Simulation summary

We ran GGA-PBE on InNbF6 [Fm-3m] and found that its magnetic moment is 0.00 Bohr magnetons per atom. We ran rev-vdW-DF2 on Au3I2Cl [Cmme] and found that its average volume per atom is 29.8 Å³/atom. We ran GGA-PBEsol on Li5Cu9Al2Si4 [P-4m2] and found that its volumetric mass density is 5.41 g/cc and its total density of states (TDOS) at E_F is 0.20 per eV per atom. When SmRu5 [P6/mmm] is calculated with GGA-PBE, the formation enthalpy is 0.17 eV per atom. When La2MgCo [Pnma] is calculated with r2SCAN meta-GGA, the average volume per atom is 26.0 Å³/atom. We ran a learned potential, on a structure that the potential relaxed and DFT didn't on LiCuGe [P6_3/mmc] and found that its V_MLIP (MLIP-relaxed geometry, not DFT-relaxed) is 13.86 Å³/atom, its ΔE_f with both energy and relaxation from an ML potential instead of DFT is -0.196 eV per atom and its MLIP energy above competing phases (MLIP-relaxed structure, no DFT relaxation) is 44 meV per atom. We ran r2SCAN, harmonic on KDA (potassium dihydrogen arsenate) [I-42d] and found that its lowest Γ-point optical phonon frequency (r2SCAN, negative if imaginary) is -743 1/cm, its largest vibrational wavenumber at the Brillouin-zone centre (r2SCAN, LO shift omitted) is 1377 1/cm, its lowest cell-doubling phonon frequency (r2SCAN, negative if imaginary) is -766 1/cm, its r²SCAN minimum phonon frequency (negative if imaginary, otherwise set to 0) is -766 1/cm and its highest lattice vibrational frequency from the r2SCAN meta-GGA is 1390 1/cm. We ran r2SCANh on n = 2 Ruddlesden–Popper Sr3Ti2O7 and found that its calculated direct gap E_g^dir is 3.49 eV, its volumetric mass density is 5.08 g/cc and its formation energy with respect to competing phases is -2 meV per atom. When Na2BeB2O5 [C2/c] is calculated with the RPA on the volume (on PBEsol's orbitals), the equilibrium volume V_0 within the random phase approximation (RPA) is 10.34 Å³/atom. As measured, it has a volume of 10.51 Å³/atom (293 K, diffraction). When ferric oxide [Cm] is calculated with r2SCAN+U, the calculated direct gap E_g^dir is 1.99 eV. When Fe2O3 (corundum, R-3c) is measured, the smallest direct gap is 2.58 eV (photoelectrochemical spectral response). When NiTa3O8 [Amm2] is calculated with GGA-PBE, the average volume per atom is 11.5 Å³/atom. When PbCl2-type barium bromide chloride [Pnma] is calculated with r2SCAN+rVV10, the average volume per atom is 32.3 Å³/atom.